Within HSE06, ZnInS2Cl (space group P-4, No. 81) is found to have a calculated least direct gap of 2.77 eV, a calculated band gap with spin-orbit coupling of 2.74 eV, a density of 3.66 g/cm³ and an energy above competing phases of 20 meV/atom.
Within the study of a defect (r²SCAN+rVV10, against HSE06's band edges), a B dopant on a Si site (BSi) in orthorhombic silicon disulfide (space group Ibam, No. 72) is found to have a defect's formation energy in mid-gap, under the growth that favours it of 0.71 eV.
Within r²SCAN, the (10-2) surface plane of TlZnB5O10 (space group P21/c, No. 14) is found to have a surface energy of 0.89 J/m2.
Within r²SCAN+rVV10, a Li interstitial defect (Li_i) in Mg2Sn3Se8 (space group P213, No. 198) is found to have a volume that one added Li atom takes up of 12.7 Å³ and a change of the cell's net moment with one Li atom added of 0.00 μB.
Experiment gives Mg3CdTe4 (alloy, F-43m) a band gap of 2.8 eV (film). Mg3CdTe4 (space group P-4m2) was studied in HSEsol, where its calculated least direct gap equals 2.70 eV, its calculated band gap with spin-orbit coupling equals 2.41 eV, its density equals 4.32 g/cm³ and its energy above competing phases equals 3 meV/atom.
Within learned potential, on a structure that it relaxed and DFT didn't, the (110) surface plane of palladseite (Pd17Se15) (slab: large) is found to have an adsorption energy of C by a learned potential, on a structure that it relaxed and DFT didn't of 3.25 eV, an adsorption energy of CH3 by a learned potential, on a structure that it relaxed and DFT didn't of 0.51 eV and an adsorption energy of C less that of CH3 by a learned potential, on a structure that it relaxed and DFT didn't of 2.74 eV.
Within r²SCAN, Co5Ga4Sb2 (space group C2/m, No. 12) is found to have a largest atomic moment of 0.84 μB, a magnetisation of 0.00 T, a size of the spin polarisation at Fermi level of 0.00 % and a lead of parallel spins over the best other order of -19 meV per magnetic atom.
CsLi11Nb12O24 (space group P-3, No. 147) was studied in r²SCAN, where its energy of formation equals -2.55 eV/atom.
Ca2Th3Ge3 (space group P63/mcm, No. 193) was studied in PBEsol, where its bulk modulus equals 68 GPa.
Experiment gives NiP2 (C2/c) a volume of 14.50 Å³/atom (diffraction). Within r²SCAN, cubic NiP2 (space group Pa-3) is found to have a volume of 13.4 Å³/atom.
Within r²SCAN, La3O (space group R-3c, No. 167) is found to have a largest atomic moment of 0.12 μB, a magnetisation of 0.00 T and a size of the spin polarisation at Fermi level of 0.00 %.
NaCa2YO4 (space group I-42m, No. 121) was studied in r²SCAN, where its calculated band gap equals 4.38 eV.
Within r²SCAN, ZnGe(BO3)2 (space group R-3, No. 148) is found to have a bulk modulus of 186 GPa.
Within r²SCAN, ZnGe2P2 (space group I41/amd) is found to have a net moment of 0.00 μB/atom.
Within DD-r²SCANH, ErCuOS (space group R-3m, No. 166) (remark: 4f levels left out) is found to have an excess of the least direct gap over the band gap by DD-r2SCANH of 0.06 eV.
AlTi2N3 (space group P4/nmm, No. 129) was studied in r²SCAN, where its volume equals 9.1 Å³/atom.
Within r²SCAN, Cu5Ge (space group C2/m) is found to have a bulk modulus of 148 GPa.
Within r²SCAN+rVV10, the (100) surface of Mg2Cd2TeS3 (space group Pmn21) is found to have a surface energy of 0.54 J/m2.
Mg3W2N6 (space group C2/m, No. 12) was studied in HSE06, where its calculated least direct gap equals 2.08 eV.
Within r²SCAN, Mn8Ga2Al7Sn (space group Cmcm, No. 63) is found to have a density of 5.43 g/cm³, an energy above competing phases of 39 meV/atom, a cohesive energy of 3.57 eV/atom and a states at Fermi level of 0.43 per eV per atom.
The (10-10) surface plane of tantalum(V) oxide (space group P6/mmm, No. 191) was studied in r²SCAN, where its surface energy equals 0.76 J/m2.
SbO(PO4) (space group C2/c) was studied in HSE06, where its calculated least direct gap equals 4.90 eV and its calculated band gap with spin-orbit coupling equals 4.90 eV.
Within r²SCAN, MgRuSi (space group Fdd2) is found to have a density of 6.11 g/cm³, an energy above competing phases of 185 meV/atom and a cohesive energy of 4.56 eV/atom.
CdAl (space group P63/mmc, No. 194) was studied in r²SCAN+rVV10, where its energy of formation equals 0.07 eV/atom.
Ca2PaB6C6 (space group Pbam, No. 55) was studied in PBEsol, where its bulk modulus equals 168 GPa.
The (21-31) surface plane of Lu2OsAl3 (space group R-3m, No. 166) was studied in r²SCAN, where its work function equals 3.57 eV.
Within r²SCAN, Mg6Ir2O9 (space group P-31m) is found to have a density of 6.59 g/cm³, an energy above competing phases of 161 meV/atom and a cohesive energy of 5.13 eV/atom.
Within r²SCAN+rVV10, the (001) surface plane of CsHf2Te3Se (space group P21/m, No. 11) is found to have a work function of 0.98 eV.
Measurements on Sr2Sb2O7 (Imma) find a band gap of 3.86 eV. strontium pyroantimonate (space group Fd-3m, No. 227) was studied in HSE06, where its calculated band gap equals 0.00 eV.
The (401) surface plane of Pd6PtAu2Cd9 (space group Cmmm, No. 65) was studied in r²SCAN, where its surface energy equals 1.12 J/m2.
Within r²SCAN, Ti2TaO2N (space group Amm2, No. 38) is found to have a density of 8.43 g/cm³, an energy above competing phases of 60 meV/atom, a cohesive energy of 6.94 eV/atom and a states at Fermi level of 0.10 per eV per atom.
Ru15Os16IrSi32 (space group Im-3m, No. 229) was studied in r²SCAN, where its shear modulus equals 142 GPa and its Young's modulus equals 369 GPa.